We ran WC on Ba2GaAsP (space group Pmmn) and found that its N(E) within ~0.2 eV of E_F is 0.362 states/eV per atom. We ran r2SCAN meta-GGA on Hf5C4N (space group Immm) and found that its N(E) within ~0.2 eV of E_F is 0.133 states/eV per atom. We ran BLYP on a (110)-oriented surface of In3Te (space group P4/mmm) (film 13.9 angstroms in thickness) and found that its N(E) within ~0.2 eV of E_F is 0.353 states/eV per atom. When a (10-10)-oriented surface of La2Fe3 (space group P-3m1) (film 3.5 angstroms in thickness) is calculated with HSE06 hybrid DFT, the N(E) within ~0.2 eV of E_F is 0.393 states/eV per atom, the spin polarisation in the vicinity of the Fermi level is -11.18 % and the largest on-site spin moment is 2.737 μ_B. We ran HSE06 hybrid DFT on a (001)-oriented surface of Ba9Ga4 (space group I4/m) (film 8.4 angstroms in thickness) and found that its N(E) within ~0.2 eV of E_F is 0.814 states/eV per atom. We ran HSE06 hybrid DFT on a (101)-oriented surface of PdAuAl4 (space group P4/mmm) (film 13.7 angstroms in thickness) and found that its N(E) within ~0.2 eV of E_F is 0.375 states/eV per atom. When a (001)-oriented surface of Nb3WMo8 (space group Immm) (film 4.7 angstroms in thickness) is calculated with DFT (PBEsol), the N(E) within ~0.2 eV of E_F is 1.956 states/eV per atom. We ran r²SCAN+rVV10 on a (101)-oriented surface of La3Cu4P4O2 (space group I4/mmm) (film 7.9 angstroms in thickness) and found that its N(E) within ~0.2 eV of E_F is 0.242 states/eV per atom. When Ti5NiGa4 (space group P4/mmm) is calculated with r²SCAN+rVV10, the N(E) within ~0.2 eV of E_F is 0.744 states/eV per atom. When the (0001) surface of Ir2In3 (space group P-3m1) (22.0 Å film) is calculated with v2-sregTM, the N(E) within ~0.2 eV of E_F is 0.553 states/eV per atom. When triiron silicide (space group P63/mmc) is calculated with HSE06 hybrid DFT, the N(E) within ~0.2 eV of E_F is 0.315 states/eV per atom, the spin polarisation in the vicinity of the Fermi level is -20.23 % and the largest on-site spin moment is 2.728 μ_B. When Fe3Si (DO3 ordered, Fm-3m) is measured, the ordered moment is 1.35 μB (for Fe, polarized neutron diffraction). We ran BEEF-vdW on a (110)-oriented surface of Ir2CoGe4 (space group C2/m) (film 9.8 angstroms in thickness) and found that its N(E) within ~0.2 eV of E_F is 0.604 states/eV per atom.